First-principles data

PET-MAD-S 1.6 (machine-learned potential) gives orthorhombic CdZn2S3 (Cmc2_1) a mean atomic volume of 21.4 A^3/atom. r2SCAN meta-GGA gives tetragonal LiSr2CuO4 (P4/mmm) a mean atomic volume of 13.2 A^3/atom. DFT-LDA gives Ba2PdO4 (Cmmm) a mean atomic volume of 18.4 A^3/atom. r2SCAN meta-GGA predicts that Y5Si2O12 (C2/m) has a mean atomic volume of 12.1 A^3/atom. PET-OMat-S (machine-learned potential) gives BaMgPd2Zn2 (P-3m1) (+1% biaxial strain in the (11-20) plane) a mean atomic volume of 22.3 A^3/atom. PET-OMAD-S (machine-learned potential) predicts that rhombohedral ZnZrF6 (R-3) (+1.6% strain applied along the [0001] axis) has a mean atomic volume of 16.3 A^3/atom. HISS gives orthorhombic ordered Al0.5In0.5Te (I222) a mean atomic volume of 30.8 A^3/atom. vdW-DF2 gives monoclinic In4BAs2PSb2 (Cm) (-2.4% equibiaxial strain in (001)) a mean atomic volume of 29.2 A^3/atom. DFT (PBEsol) predicts that K2AlGaTe4 (I-42m) has a mean atomic volume of 31.1 A^3/atom. Experiment gives CaGeP2O8 (C2/c) a volume of 11.48 Å³/atom (293 K, diffraction). MACE-MPA-0 (machine-learned potential) predicts that monoclinic CaGeP2O8 (C2/m) has a mean atomic volume of 12.2 A^3/atom. In experiments on Si (Ia-3), the volume is 18.26 Å³/atom (diffraction). SCAN predicts that BC8 Si has a mean atomic volume of 18.2 A^3/atom. r2SCAN meta-GGA predicts that tetragonal HfZnGa2 (P4/mmm) has a mean atomic volume of 16.2 A^3/atom.